Computed values

| Formula | Space group | System | Method | Remark | Result | experimental value |
|---|---|---|---|---|---|---|
| tetragonal FeCo<sub>3</sub>Ga<sub>2</sub> (001) | P4/mmm, no. 123 | outermost layer Co, subsurface Fe | r2SCAN meta-GGA | - | work function φ 4.14 eV | - |
| cubic calcium pyroniobate | Fd-3m, no. 227 | - | r2SCAN meta-GGA | - | V/N 12.9 Å³ per atom | volume = 12.56 Å³/atom (diffraction) |
| cubic carbon | Fd-3m, no. 227 | point defect Mg<sub>i</sub> | DD-RSH-CAM | further charges may be stable | (+2/+1) double donor level above the valence band 2.50 eV; (+2/+1) double donor level below the conduction band 3.08 eV; (+1/0) donor level above the valence band 3.25 eV; (+1/0) donor level below the conduction band 2.32 eV | - |
| 1:2 ordered perovskite barium zinc tantalate (10-10) | - | outermost layer a half-occupied layer of BaZnO, subsurface 2 O, from the bulk band edges | HSE06 hybrid DFT | - | CBM depth below vacuum 0.99 eV | - |
| tetragonal Ba<sub>2</sub>InGa<sub>3</sub>Al<sub>4</sub> (001) | P-4m2, no. 115 | outermost layer Ga, subsurface 2 Al and, on the other side, outermost layer Ba, subsurface Al | r2SCAN meta-GGA | - | mean E<sub>surf</sub> 1.03 J/m²; directionally averaged mean tensile surface stress f 0.3 N/m | - |
| Sr0.083Ca0.917Ta2O6 | Pnma | random alloy | r2SCAN meta-GGA | - | ΔE<sub>mix</sub> 1.5 meV per atom; enthalpic interaction parameter 0.171 eV per shared site; mass density 7.42 g cm⁻³; relative excess volume V^E/V<sub>Vegard</sub> 0.0 % | - |
| hexagonal BaAg<sub>5</sub> (10-10) | P6/mmm, no. 191 | outermost layer BaAg, subsurface Ag | r2SCAN meta-GGA | - | work function φ 2.69 eV | - |
| orthorhombic As<sub>2</sub>SO<sub>6</sub> | P2<sub>1</sub>2<sub>1</sub>2, no. 18 | point defect Sn<sub>As</sub> | r²SCAN+rVV10 with HSE06 band edges | - | no-phonon line energy for electron trapping by the defect in charge state 0 3.93 eV; d<sub>FC</sub> (electron capture, initial charge state 0) 1.26 eV; mean phonon energy ħω for electron capture at q = 0 63 meV; classical barrier height E<sub>b</sub> for radiationless electron capture at defect charge 0 1.42 eV; luminescence band maximum for radiative capture of an electron by the defect with charge 0 2.67 eV; PL FWHM (300 K, electron capture, initial charge 0) 0.73 eV | - |
| cubic Sc<sub>3</sub>MgO | Pm-3m, no. 221 | neutral point defect V<sub>Mg</sub>, Mg-rich | r2SCAN meta-GGA | - | E<sub>form</sub> 2.97 eV | - |
| tetragonal CuAlGeS<sub>4</sub> | I-4, no. 82 | point defect Ga<sub>Ge</sub> | r²SCAN with HSE06 band edges | further charges may be stable | no-phonon line energy for electron trapping by the defect in charge state 0 2.31 eV; d<sub>FC</sub> (electron capture, initial charge state 0) 0.19 eV; mean phonon energy ħω for electron capture at q = 0 37 meV; lower-bound Huang-Rhys factor for capture of an electron by the defect with charge 0 5.1; classical barrier height E<sub>b</sub> for radiationless electron capture at defect charge 0 5.95 eV; luminescence band maximum for radiative capture of an electron by the defect with charge 0 2.12 eV | - |
| Mg5Ni3O8 | R-3m | (01-12) surface, ending in Mg3NiO4 over Mg2Ni2O4, from the bulk band edges | r²SCAN+U | - | ionization potential 4.99 eV | - |
| tungstenite (tungsten disulfide) | P6<sub>3</sub>/mmc, no. 194 | point defect Sn<sub>S</sub> | HSE06 hybrid DFT | - | (+1/0) donor level above the valence band 0.00 eV; (+1/0) donor level below the conduction band 1.59 eV; (0/−1) acceptor level above the valence band 0.67 eV; (0/−1) acceptor level below the conduction band 0.92 eV; (−1/−2) double acceptor level above the valence band 1.19 eV; (−1/−2) double acceptor level below the conduction band 0.40 eV | - |